Simulation summary

Q: What does DD-r²SCANH give for K3AsP2 (No. 15) (+0.8% uniaxial strain along [100])?
A: The calculated band gap is 1.51 eV.

Task: estimate the optB88-vdW result for kesterite copper zinc tin selenide (-3% uniaxial strain along [100]).
Answer: calculated band gap 0.00 eV
In experiments on unstrained Cu2ZnSnSe4 (I-4), the band gap is 1.04 eV.

Task: estimate the DFT (LDA) result for TaMoRuIr5 (No. 25).
Answer: calculated band gap 0.00 eV

Q: What does DFT-r2SCAN give for Pd3Cd (Pm-3m)?
A: The calculated band gap is 0.00 eV.

Task: estimate the r²SCANh result for NaAlSiO4 (No. 5).
Answer: calculated band gap 5.67 eV

Task: estimate the DFT-r2SCAN result for β-plumbous oxide.
Answer: calculated band gap 2.40 eV
Experimentally, it has a band gap of 2.7 eV (at an unstated temperature).

Task: estimate the optB88-vdW result for In2CO (R-3m).
Answer: calculated band gap 0.00 eV

Task: estimate the DFT-HSE06 result for Sr5N2Se2 (C2/m) (at 6 GPa).
Answer: calculated band gap 1.73 eV

Task: estimate the evGW0@PBEsol result for PtS2 (R-3m) (at 2 GPa).
Answer: calculated band gap 1.92 eV
Measurements on PtS2 (P-3m1) at ambient pressure find a band gap of 0.95 eV.

Q: What does DFT-HSE06 give for SbNiCl6 (No. 148) (at 3 GPa)?
A: The calculated band gap is 0.59 eV.

Q: What does DSH give for xenon (No. 229) (at 3 GPa)?
A: The calculated band gap is 9.47 eV.
As measured, Xe (solid) at ambient pressure has a band gap of 9.28 eV (Wannier exciton series limit, exciton absorption spectra).

Task: estimate the DFT-PBEsol result for La3YLu2O9 (No. 156) (+1.5% uniaxial strain along [0001]).
Answer: calculated band gap 3.65 eV

Task: estimate the HISS result for Cr2Pd3Pt3 (Fmmm) (remark: not the ground state).
Answer: calculated band gap 0.00 eV

Q: What does DFT (LDA) give for HfNb2Cu (No. 123)?
A: The calculated band gap is 0.00 eV.

Q: What does HSE06+D3 give for C10H15N3O8 (P1)?
A: The calculated band gap is 5.92 eV.

Task: estimate the DFT-HSE06 result for Ti5Al4 (P63/mcm) (on the lattice of Zr5Al4).
Answer: calculated band gap 0.00 eV